{"formula": "InCsSe2", "sg": "I-4m2", "xc": "HSE", "computed least direct gap [eV]": 2.09}
{"formula": "lithium hafnate (Li2HfO3)", "sg": "C2/c", "xc": "HSE", "computed least direct gap [eV]": 6.10}
{"formula": "KRb2BF6", "sg": "Fm-3m", "xc": "HSE", "computed least direct gap [eV]": 8.61, "density [g/cm³]": 3.74, "energy above competing phases [meV/atom]": 335}
{"formula": "KTi2VO6", "sg": "P-1", "xc": "r²SCAN+rVV10", "computed least direct gap [eV]": 0.84}
{"formula": "TlTaF6", "sg": "R-3m", "xc": "HSE", "computed least direct gap [eV]": 6.32}
{"formula": "cupric oxide (CuO)", "sg": "P42/mmc", "xc": "HSE", "computed least direct gap [eV]": 3.09}
{"formula": "AlBiNa4O6", "sg": "C2", "xc": "r²SCAN", "computed least direct gap [eV]": 2.42}
{"formula": "LaCsTe2Cl", "sg": "P-3m1", "xc": "HSE", "computed least direct gap [eV]": 1.59}
{"formula": "ordered Ba0.5Sr0.5BiO3", "sg": "R3", "xc": "HSE", "computed least direct gap [eV]": 2.17, "density [g/cm³]": 7.65, "energy above competing phases [meV/atom]": 21}
{"formula": "MgRhF6", "sg": "R-3", "xc": "HSE", "computed least direct gap [eV]": 2.32}
{"formula": "LuInS2", "sg": "R-3m", "xc": "HSE", "computed least direct gap [eV]": 2.55}
{"formula": "Ba3V2O8", "sg": "R-3m", "xc": "GGA-PBE", "computed least direct gap [eV]": 3.86, "experiment": "band gap 3.8 eV (powder, diffuse reflectance)"}
{"formula": "Cs3CoFeO5", "sg": "Pm", "xc": "PBE+U", "computed least direct gap [eV]": 1.01}
{"formula": "TiAlCsO4", "sg": "R-3m", "xc": "r²SCAN", "computed least direct gap [eV]": 4.51}
{"formula": "calcium iodide (CaI2)", "sg": "P-3m1", "xc": "HSE", "computed least direct gap [eV]": 5.23}
{"formula": "CuY2KSe4", "sg": "Cmcm", "xc": "HSE", "computed least direct gap [eV]": 1.98, "density [g/cm³]": 4.80, "energy above competing phases [meV/atom]": -8}
{"formula": "Heusler CrFe2Si", "xc": "r²SCAN", "computed least direct gap [eV]": 0.58}
{"formula": "CsKSn2O3", "sg": "R-3m", "xc": "GGA-PBE", "computed least direct gap [eV]": 1.30}
{"formula": "bismuth nickel manganese oxide (Bi2NiMnO6)", "sg": "R-3", "xc": "r²SCAN+U", "computed least direct gap [eV]": 1.43}
{"formula": "cyanuric chloride (C3N3Cl3)", "sg": "C2/c", "xc": "r²SCAN+rVV10", "computed least direct gap [eV]": 4.26}
{"formula": "Tc2PrNaO6", "sg": "Pmn21", "xc": "HSE", "remark": "4f levels left out", "computed least direct gap [eV]": 2.62}
{"formula": "SiAs2O5", "sg": "P21212", "xc": "GGA-PBE", "computed least direct gap [eV]": 4.68}
{"formula": "Cu2BaSe2", "sg": "I4/mmm", "xc": "HSE", "computed least direct gap [eV]": 1.22, "experiment": "Cu2BaSe2 (Pnma): band gap 1.63 eV (diffuse reflectance)"}
{"formula": "CdTl2F4", "sg": "I4/mmm", "xc": "HSEsol", "computed least direct gap [eV]": 4.32, "density [g/cm³]": 7.82, "energy above competing phases [meV/atom]": 18}